Compound	Space group	Case	Functional	Remark	Result	measured
monoclinic VHfO4	Cm, No. 8	-	PBEsol	-	mean atomic volume 13 Å^3/atom	-
AgMnInF6	P321	-	PBE+U	-	largest atomic spin magnetic moment 4.680 μ_B	-
monoclinic BiAu2SbTe4	Cc, No. 9	-	PBE	-	average distance from the Te site to its first coordination shell 2.781 Å	-
trigonal ordered In0.25Ga0.75Sb	P3m1, No. 156	biaxial ε∥ = -3%, (0001) plane	PBEsol	-	mean atomic volume 29 Å^3/atom	-
hexagonal FeMnSi	P6_3/mmc, No. 194	-	MACE-MPA-0 (machine-learned potential)	-	modulus of rigidity (Hill average) 65.87 GPa; Hill Young's modulus EH 169.5 GPa; c11 289.3 GPa; c12 113.0 GPa; c13 44.72 GPa; c33 232.1 GPa	-
orthorhombic Al3CuRu4Nb2	Amm2, No. 38	biaxial ε∥ = +0.8%, (010) plane	r2SCAN	-	DOS near EF (about ±0.2 eV) 0.469 states/eV per atom; energy relative to the unstrained structure 1.806 meV atom⁻¹; average in-plane stress (σxx + σyy)/2 (tensile > 0) 2.576 GPa	-
orthorhombic NiFe5Mn2	Amm2, No. 38	-	PET-OMat-S (machine-learned potential)	-	lowest zone-center optical phonon frequency (negative if imaginary) 128.1 cm-1	-
rhombohedral SnTiBiLiO6	R3, No. 146	+0.75% uniaxial deformation along [11-20]	PBEsol	-	average electron effective mass 3.18 mₑ	-
hexagonal MnBaO3	P6_3mc, No. 186	+1.5% (0001) biaxial strain, out-of-plane dimension fixed	WC	-	largest atomic spin magnetic moment 2.704 μ_B	unstrained MnBaO3 (P63/mmc): ordered moment 1.31 μB (for Mn, 1.7 K, neutron powder diffraction)
orthorhombic Mo2WSi6	C222, No. 21	-2.4% uniaxial deformation along [001]	r2SCAN	-	longest Si bond length in the first coordination shell 2.700 Å; ⟨ε⊥⟩ 0.658 %	-
hexagonal Ni10ZrBa	P6/mmm, No. 191	-	PET-OMat-S (machine-learned potential)	without LO-TO splitting	highest phonon wavenumber at q = 0 (without LO–TO splitting) 342 cm-1	-
CdSnGa4O8	F-43m	-	GFN1-xTB (tight binding)	-	c11 108.5 GPa; c12 96.36 GPa; c44 -44.77 GPa	-
cubic Zn2PdMg	Fm-3m, No. 225	-	PBE	-	mean atomic volume 15 Å^3/atom	-
tetragonal AlTi	P4/nmm, No. 129	-1% uniaxial deformation along [100]	MEAM (force field)	-	lowest zone-center optical phonon frequency (negative if imaginary) 91.23 cm-1	-
orthorhombic ordered PbZr0.5Hf0.5O3	Pmm2, No. 25	-	LDA	doubtful	directional harmonic mean hole mass ⟨1/mh*⟩⁻¹ 0.536 mₑ	-
tetragonal VTaSe5	I4mm, No. 107	pressurized to 1.5 GPa	MACE-MPA-0 (machine-learned potential)	-	mean atomic volume 36 Å^3/atom	-